USb (Pm-3m) / MGGAC / density of states within about 0.4 eV of the Fermi level 1.127 states/eV per atom / spin polarisation near the Fermi level 77.30 % / largest spin moment on one atom 2.858 μB [experiment: USb (Fm-3m): ordered moment 2.8 μB (for U)]
InCoF₆ (R3̄) / r2SCAN-L (remark: doubtful: the run may have ended in a false, metastable or unconverged electronic or spin state) / density of states within about 0.4 eV of the Fermi level 0.370 states/eV per atom / spin polarisation near the Fermi level -92.06 %